B1 AgBr | PBE | shear modulus (Hill average) 9.04 GPa | Young's modulus (Hill average) 25.27 GPa | elastic constant C11 57.99 GPa | elastic constant C12 32.66 GPa | elastic constant C44 7.19 GPa | Poisson's ratio (Hill average) 0.398 [lab value: shear modulus 8.8 GPa, Young's modulus 25.3 GPa, C11 56.3 GPa (cubic, single crystal, 298 K), C12 33 GPa (rock-salt, single crystal, 300 K), C44 7.2 GPa (rock-salt, single crystal, 300 K), Poisson's ratio 0.401 (isotropic-solid value)]
rock-salt BaS, 4 GPa | PBEsol | shear modulus (Hill average) 29.29 GPa | Young's modulus (Hill average) 76.23 GPa | elastic constant C11 149.1 GPa | elastic constant C12 21.30 GPa | elastic constant C44 16.32 GPa
In2NP (space group P-4m2) | PBEsol | shear modulus (Hill average) 35.39 GPa | Young's modulus (Hill average) 94.01 GPa | elastic constant C11 151.9 GPa | elastic constant C12 49.61 GPa | elastic constant C13 75.43 GPa | elastic constant C33 116.9 GPa
Nowotny–Juza LiZnP | PBEsol | shear modulus (Hill average) 55.00 GPa | Young's modulus (Hill average) 130.9 GPa | elastic constant C11 135.3 GPa | elastic constant C12 37.82 GPa | elastic constant C44 59.61 GPa
ordered Ga0.5Al0.5P0.5Sb0.5 (space group Pmm2, orthorhombic), under uniaxial strain of -3.6% in the [010] direction | PBEsol | shear modulus (Hill average) 35.75 GPa | Young's modulus (Hill average) 91.88 GPa | energy relative to the unstrained cell 11.06 meV/atom | uniaxial stress, positive in tension -4.017 GPa | Poisson's ratio (Hill average) 0.285 | longitudinal speed of sound in a polycrystal 5.231 km/s
zinc-blende InSb (space group F-43m), at 8 GPa | PBEsol | shear modulus (Hill average) 19.69 GPa | Young's modulus (Hill average) 54.52 GPa | elastic constant C11 94.55 GPa | elastic constant C12 70.57 GPa | elastic constant C44 27.46 GPa [lab value: InSb (ZnS type, F-43m) at ambient pressure: C11 67.2 GPa (single crystal, adiabatic); InSb (cubic, F-43m) at ambient pressure: C44 30.2 GPa (single crystal, 298 K); InSb (zincblende, F-43m) at ambient pressure: shear modulus 24.2 GPa (isotropic polycrystal average), Young's modulus 61.9 GPa (isotropic polycrystal average), C12 36.7 GPa (298 K)]
hcp Os, 3 GPa | PET-OMAD-S (machine-learned potential) | shear modulus (Hill average) 243.7 GPa | Young's modulus (Hill average) 604.6 GPa | elastic constant C11 721.0 GPa | elastic constant C12 231.1 GPa | elastic constant C13 191.1 GPa | elastic constant C33 829.1 GPa [lab value: Os (P63/mmc) at ambient pressure: shear modulus 275.2 GPa (single crystal, Hill average of measured single-crystal constants), C11 749.5 GPa (single crystal, 300 K), C12 229.9 GPa (single crystal, 300 K), C13 217.8 GPa (single crystal, 300 K), C33 819.9 GPa (single crystal, 300 K); Os (hexagonal, P63/mmc) at ambient pressure: Young's modulus 620 GPa (298 K)]
FeAs2 (space group Pnnm) | PET-OMAD-S (machine-learned potential) | shear modulus (Hill average) 92.63 GPa | Young's modulus (Hill average) 228.3 GPa | Poisson's ratio (Hill average) 0.233 | longitudinal speed of sound in a polycrystal 5.872 km/s | transverse speed of sound in a polycrystal 3.466 km/s | elastic Debye temperature 466.1 K [lab value: Debye temperature 510 K (single crystal, calorimetric, specific heat)]